First-principles data

Compound & Symmetry & System & Method & Remark & Result & measured \\
\hline
ordered In$_{0.5}$GaAl$_{0.5}$O$_3$ & Pna2$_1$ & - & r2SCAN with independent particles and HSE06's gap, at long wavelengths & - & static birefringence Δn (IPA) 0.007; independent-particle refractive index in the long-wavelength limit 1.85 & - \\
(107)-oriented NiTi$_2$V$_2$ surface & I4/mmm & spin-unpolarized & r2SCAN & - & surface energy per unit area 2.41 J m⁻² & - \\
MoN$_4$Sc$_3$ & P2/c & - & r2SCAN with the gap of HSE06, with independent particles & - & k (film, λ = 193 nm) 1.71; film n at 193 nm 2.62 & - \\
delafossite CuGaO$_2$ & R$\bar{3}$m & - & HSE06 & - & calculated minimum direct band gap 3.82 eV & CuGaO2 (Pna21): band gap = 1.47 eV (powder, diffuse reflectance absorption edge) \\
β-GeO$_8$P$_2$Sr & - & - & a calculation of effective masses (r2SCAN on HSE06's structure, without spin-orbit coupling) & - & separation ΔE between the top valence band and the next lower band at the hole band edge 0.47 eV & - \\
Mo$_3$Ta & Fm$\bar{3}$m & - & G0W0 from r2SCAN & - & hot-electron lifetime at 2 eV (G0W0) 16.2 fs; hot-electron inelastic mean free path at 2 eV calculated with G0W0 7.2 nm; hot-electron inelastic mean free path at 5 eV calculated with G0W0 1.2 nm; quasihole lifetime at 2 eV from one-shot GW 10.2 fs; G0W0 hole inelastic mean free path at 2 eV 4.5 nm & - \\
La6IrO12 & R-3 & - & r2SCAN & - & mean free path above which phonons carry half of the heat at 300 K (Boltzmann transport, r²SCAN) 37.8 nm; 4ph scattering rate Γ$_{4ph}$ normalised by the total rate for heat-carrying modes at 300 K (BTE with r2SCAN force constants) 4.8 % & - \\
ordered HgSe$_{0.5}$S$_{0.5}$ & P$\bar{4}$m2 & - & Meep, on r2SCAN & - & WGP extinction ratio at 193 nm 26.8 dB; wire grid polarizer transmission (193 nm) 29 % & - \\
CrB-type AlZr & - & - & optB86b-vdW & - & density 5.04 g cm⁻³; formation energy ΔE$_{cp}$ relative to the most competing phases 25 meV/atom; density of states at the Fermi level 0.66 per eV per atom & density = 5.02 g/cm³ (X-ray density, Guinier X-ray diffraction) \\
CaCrO$_4$Pr & Cmc2$_1$ & - & r2SCAN+U & without LO-TO splitting & highest phonon wavenumber at q = 0 (without LO–TO splitting) 808 1/cm & - \\
OSr & Pm$\bar{3}$m & - & r2SCAN & - & formation energy -2.60 eV per atom & OSr (NaCl type, Fm-3m): formation enthalpy = -592 kJ/mol (298 K) \\
In3GaP4 & P-43m & - & an optimally tuned hybrid (PBE-based, with a spin-orbit correction) & - & calculated E$_g$^dir − E$_g$ (optimally tuned hybrid) 0.00 eV & - \\